(100)-oriented CoNi₂Zn surface [I4/mmm], 7.1 Å thick film
functional: PBEsol
magnetic moment per atom: 0.63 μB/atom

(110)-oriented H₅La₂ surface [I4₁/amd], 5.8 Å thick film
functional: PBEsol
E_vac − E_F: 2.06 eV

Mg2ScPd2 [P-3m1]
functional: HSE06
computed band gap: 0.00 eV

B₂GaMn₅ [I4/mcm]
functional: LDA
N(E) within ~0.4 eV of E_F: 0.949 states/eV per atom
degree of spin polarisation around E_F: 27.59 %
largest single-site spin moment (m_max): 1.748 Bohr magnetons

(100)-oriented Bi₄MgSr₂Zn surface [I4̄m2], 6.8 Å thick film
functional: HISS
E_vac − E_F: 4.28 eV

Ta [Fd3̄m]
functional: r²SCAN+SOC
cell volume per atom: 18.5 Å3/atom
experiment: Ta (P-421m): volume 18.34 Å³/atom (diffraction)

MoS₃SeV [Pm]
functional: HSE06+D3(BJ)
remark: doubtful: it includes the strain energy of another functional's geometry
formation energy: -0.95 eV per atom

MnFeB8 [P2/m]
functional: r²SCAN+SOC
magnetic moment per atom: 0.05 μB/atom